DFT results

Bi₅SbSeTe₈ [Cm], 2D form, 2 layers by r2SCAN+D4 (remark: doubtful) → electron affinity 4.38 eV
NbAlN₂ [P3̄m1] by PBEsol (remark: doubtful: it includes the strain energy of another functional's geometry) → energy of formation -1.38 eV per atom
SnPb₂SiCGe₃ [Amm2], (010) facet, 16.6 Å film by PBE → work function 4.32 eV
HfSnMoS₆, 2D form by PBE → electron affinity 5.45 eV
Ge [Ia-3], (110) surface, 7.4 Å film, hydrogen-capped by PBE → electron affinity 3.93 eV
TiB [Pnma], (001) surface, 4.5 Å film by LDA → work function 4.09 eV
CeLaTe₆ [Amm2], 2D form, 1 layer by PBE+D3 → calculated band gap 0.00 eV
La₄S₅O [Cm], (010) facet, 6.4 Å film by PBE → mean distance to the nearest neighbour 2.614 Å, distance between the film's outermost nuclei 5.078 Å, shortest distance between two atoms 2.007 Å
ordered GaP₀.₇₅As₀.₂₅ [P4̄m2], neutral P monovacancy (site 2 of 2), 32-atom cell by PW91 → calculated widest gap near the Fermi level 0.550 eV, calculated gap between filled and empty levels 0.000 eV [expt.: GaP0.75As0.25 (alloy, F-43m): band gap 2.12 eV (300 K, indirect, single-crystal epitaxial film, optical measurement)]
TaMn₂Al [Fm3̄m], (110) facet, 6.3 Å film by LDA → density of states within about 0.2 eV of the Fermi level 1.092 states/eV per atom, spin polarisation near the Fermi level -31.99 %, largest spin moment on one atom 1.927 μB
Al₅GaTe₃Se₃, 2D form by rSCAN → calculated band gap 2.14 eV
zinc-blende CdS, (110) facet, 12.5 Å film by PW91 → calculated band gap 1.48 eV [expt.: bulk CdS (sphalerite, F-43m): band gap 2.42 eV (298 K)]
rock-salt SnSe, (110) facet, 18.9 Å film by LAK (remark: doubtful: it includes the strain energy of another functional's geometry) → surface energy 0.13 J/m²
TiO₂(B) [C2/m], (100) facet, 11.7 Å film by HSE06 → ionization potential 8.56 eV [expt.: TiO2 (anatase, I41/amd): ionisation energy 7.3 eV (valence band maximum relative to vacuum)]
In3GaSe3S [Pm], sheet, 1 layer by SevenNet-l3i5+D3(BJ) (machine-learned potential) → cleavage energy 0.28 J/m²
Cd2HgS2Se [P3m1] by HSE06 → calculated widest gap near the Fermi level 1.012 eV, calculated gap between filled and empty levels 1.012 eV
Na₂Be₂O₃ [P2₁/c] by r2SCAN+D3(BJ) → energy of formation -2.36 eV per atom
ScGa₂AlO₆ [R3], neutral Al monovacancy, 40-atom cell by PBEsol → net spin moment of the cell 3 μB, largest spin moment on one atom 0.395 μB
rock-salt PbTe, (110) facet, 13.7 Å film by HSE06@PBE → ionization potential 4.92 eV [expt.: PbTe (Fm-3m): ionisation energy 5 eV (photoemission threshold)]
rock-salt NaF [Fm-3m] by r2SCAN+D4 → volume 12.1 Å³ per atom [expt.: volume 12.49 Å³/atom (341 K, diffraction)]
Janus SnSSe, 2D form, 3 layers by r2SCAN+rVV10 → calculated smallest direct gap 1.311 eV
Sr₂WCrO₆ [P4/mmm] by PET-OMat-S (machine-learned potential) → volume 12.9 Å³ per atom
GeSiN2O [Cm], (010) surface, 6.0 Å film by PBEsol → ionization potential 6.60 eV
RuCuAl₄ [I422], (100) facet, 6.0 Å film by PET-OMAD-S (machine-learned potential) → surface energy 1.85 J/m²